Compound, Space group, System, Functional, Remark, Result, experiment
FeTiAsSe2, #12, -, r2SCAN+rVV10, -, density 5.96 g/cm³; energy above competing phases 160 meV/atom; cohesive energy 4.34 eV/atom; states at Fermi level 0.53 per eV per atom, -
Cu5O4F, P6/mmm, -, r²SCAN, -, density 4.73 g/cm³; energy above competing phases 180 meV/atom; cohesive energy 3.88 eV/atom; states at Fermi level 0.26 per eV per atom, -
pyrite-type MgTe2, #205, -, r2SCAN+rVV10, -, density 5.31 g/cm³; cohesive energy 2.99 eV/atom, -
Mn3Co6Ge2P, #63, -, r²SCAN, -, bulk modulus 192 GPa, -
CuGeO3, Pnma, -, r2SCAN+U+rVV10, -, density 5.85 g/cm³; energy above competing phases 131 meV/atom, CuGeO3 (Pmma): density 5.11 g/cm³
NiAuSn2Bi4, P3m1, no spin, r2SCAN+rVV10, -, volume 27.4 Å³ per atom, -
ZnMo2O7, #1, -, HSE06, -, calculated least direct gap 3.68 eV, -
In4As3P, #215, -, r2SCAN+rVV10, -, formation energy -0.35 eV per atom, -
Rb7Mn2I11, #5, -, r2SCAN+U+rVV10, -, bulk modulus 11 GPa, -
BaCoTe3, #99, -, r²SCAN, -, magnetic moment 0.00 μB per atom, -
Ti2(CN2)N2, P-3m1, -, r2SCAN+rVV10, -, formation energy -1.07 eV per atom, -
CuGa2Si2, #63, -, r²SCAN, -, volume 17.8 Å³ per atom, -
Co6PdPt, P4/mmm, -, r²SCAN, -, magnetic moment 1.53 μB per atom, -
Ti2Ni3Bi3, #156, -, r2SCAN+rVV10, the magnetic order is undecided, largest atomic moment 0.08 μB; magnetisation 0.01 T; size of the spin polarisation at Fermi level 15 %; lead of parallel spins over the best other order 0.0 meV per magnetic atom, -
Zr3MoN6, #62, -, r²SCAN, -, formation energy -1.33 eV per atom, -
anti-Ruddlesden–Popper Ba4As2O, I4/mmm, -, r2SCAN+rVV10, -, shear modulus 25 GPa; Young's modulus 62 GPa, -
SiO2 (310) surface, #122, alternative slab cut, r²SCAN, perhaps lowered by a distortion, surface energy 1.38 J/m², SiO2 (amorphous): mean surface energy 0.27 J/m² (surface enthalpy)
TiNbFe4Sn2 (113) surface, #123, -, r²SCAN, -, surface energy 1.83 J/m², -
Ge3Se7, #1, -, r2SCAN+rVV10, -, volume 27.4 Å³ per atom, -
Gd3Nb4O3, #11, -, r²SCAN, -, density 9.28 g/cm³; energy above competing phases 98 meV/atom; cohesive energy 6.39 eV/atom; states at Fermi level 0.72 per eV per atom, -
Ge3C3Sb2, #143, -, r2SCAN+rVV10, -, magnetic moment 0.00 μB per atom, -
Mn3Ir13, #166, -, r²SCAN, -, density 19.68 g/cm³; energy above competing phases 47 meV/atom; cohesive energy 6.55 eV/atom; states at Fermi level 0.72 per eV per atom, -
Mn2HgGa (103) surface, #123, -, r²SCAN, -, work function 4.29 eV, -
cotunnite HfO2, -, -, r²SCAN, -, shear modulus 104 GPa; Young's modulus 275 GPa, "HfO2 (P21/c): shear modulus 109.2 GPa (powder, sonic resonance at room temperature); HfO2 (monoclinic, P21/c): Young's modulus 240 GPa (298 K)"